Computed values

Formula; Symmetry; Case; Method; Remark; Result; measured
In₂PAs; #156; under biaxial strain of +3% in the (0001) plane, other dimensions fixed; PET-OMat-S+D3(BJ) (machine-learned potential); -; "energy relative to the unstrained structure 20.03 meV/atom; mean in-plane stress σ_∥ (positive = tensile) 3.691 GPa"; -
Ga₂Al₃P₅; #119; -; MACE-MPA-0 (machine-learned potential); -; cell volume per atom 20.8 Å³ per atom; -
ThCo₂H₂; #191; -; LDA; -; cell volume per atom 10.6 Å³ per atom; -
V2Se3Te; -; sheet, +1.2% biaxial strain in its plane; PBEsol; -; "maximum local spin moment 0.914 μ_B; energy relative to the unstrained structure 2.453 meV/atom; average in-plane stress σ_2D (+ tensile, − compressive) 1.139 N/m"; -
GdOs₂AlC; #63; -; PBE+U; -; formation energy -0.30 eV atom⁻¹; -
Ga₄AsSb₃; #156; -; PBE; -; cell volume per atom 28.4 Å³ per atom; -
Si; #206; (001) in-plane biaxial strain of -2%; SCC-DFTB (tight binding); without LO-TO splitting; ω_max(Γ) 482 1/cm; unstrained Si (diamond cubic, Fd-3m): highest zone-centre phonon = 520 cm⁻¹ (single crystal, micro-Raman)
GeHfO4; F-43m; -; PET-MAD-S 1.6 (machine-learned potential); -; cell volume per atom 25.1 Å³ per atom; GeHfO4 (I41/a): volume = 10.34 Å³/atom (diffraction)
Mn₄N; #221; (111) in-plane biaxial strain of -1.2%; PBEsol; -; cell volume per atom 9.9 Å³ per atom; unstrained Mn4N (Pm-3m): volume = 11.57 Å³/atom (diffraction)
Ti₃NbSi₄; #47; -; TPSS; -; DOS within ~0.2 eV of E_F 0.575 states/eV per atom; -
Ba₂AlTaO₆; #123; cell parameters taken from Sr₂AlTaO₆; HSE06@PBE; -; calculated minimum direct band gap 3.073 eV; -
InAlO₃; #161; under biaxial strain of +2.25% in the (0001) plane, other dimensions fixed; PBEsol; without LO-TO splitting; ω_max(Γ) 630 1/cm; -
Nb₂MoSi₆; #21; -; r²SCAN; -; formation energy -0.49 eV atom⁻¹; -
SrPbHfTiO6; Pmm2; -3.6% uniaxial strain along [100]; PBE; -; electron effective mass m* 0.85 m_e; -
W₂Mo₂S₅Se₃; #156; (0001) in-plane biaxial strain of +2.4%; r²SCAN+D3(BJ); without LO-TO splitting; ω_max(Γ) 437 1/cm; -
W₆CdSiSe₆; #174; -; r²SCAN; doubtful: it includes the strain energy of another functional's geometry; formation energy -0.03 eV atom⁻¹; -
PdPt₂Ni₉; #123; -; WC; -; magnetization M 0.60 Bohr magnetons per atom; -
WMo₂; #69; -; r²SCAN; -; cell volume per atom 15.8 Å³ per atom; -
In₂AlNSb₂; #119; (001) in-plane biaxial strain of -3%; MACE-MPA-0 (machine-learned potential); -; cell volume per atom 25.6 Å³ per atom; -
InB4Sb5; R3m; -; PBEsol; -; formation energy 0.40 eV atom⁻¹; -
Sr₂ZrRuO₆; #12; uniaxial [100] strain of +1.5%; PBE; -; "DOS within ~0.2 eV of E_F 0.261 states/eV per atom; spin polarization near E_F -98.19 %; maximum local spin moment 1.411 μ_B; energy relative to the unstrained structure 1.768 meV/atom; uniaxial stress (+ tensile, − compressive) 2.790 GPa"; -
YSc2N3; P-3m1; -; r²SCAN; -; electron effective mass m* 0.22 m_e; -
Mo₂S₃Se; #156; -; HSE06@PBE; -; calculated minimum direct band gap 1.951 eV; -
Ba₄PbSn₅O₁₅; #123; -; MACE-MPA-0 (machine-learned potential); -; lowest optical-branch frequency at the BZ center (negative for an imaginary mode) -94.37 1/cm; -
EuAl2Se4; Cccm; -; PBE+U; -; "cell parameter a 6.259 Å; unit-cell parameter b 11.04 Å; lattice constant c 11.07 Å"; -
CuCo2O2S2; Imma; +1% uniaxial strain along [001]; PBEsol; doubtful; DOS within ~0.4 eV of E_F 0.561 states/eV per atom; -
Ti2C; Fd-3m; +1% biaxial strain in the (001) plane, other dimensions held; GFN1-xTB (tight binding); -; "energy relative to the unstrained structure 4.379 meV/atom; mean in-plane stress σ_∥ (positive = tensile) 4.364 GPa"; -
HgGeO₃; #155; -; SevenNet-l3i5 (machine-learned potential); -; bulk modulus B 141 GPa; -
Zr2N2O; I4/mmm; -; PBEsol; -; Debye temperature from elastic constants 389.4 K; -
TaWCo₆; #187; under biaxial strain of +2% in the (10-10) plane, other dimensions fixed; PBE; -; magnetization M 0.30 Bohr magnetons per atom; -
LaLuIn₂O₆; #155; cell parameters taken from LaBiIn₂O₆; PBEsol; -; calculated band-gap energy 2.46 eV; -
SnGe₂Te₃; #139; at a pressure of 3 GPa; PBEsol; -; "cell parameter a 4.201 Å; lattice constant c 17.75 Å; D_calc 6.856 g cm⁻³; ⟨d_NN⟩ 2.897 Å; shortest center-to-vertex distance in the Te coordination polyhedron 2.860 Å; longest Te–X distance (X = first-shell neighbor) 3.042 Å"; -